LDA run on ZrSiN2F2, (010) film, film thickness ~7 Å, plane indexed on the ordered lattice finished: IP = 6.07 eV
PBEsol run on Co5Y [P6/mmm] finished: a-axis lattice constant = 4.828 angstrom, c = 3.893 angstrom [experiment: a = 4.935, c = 3.964 Å]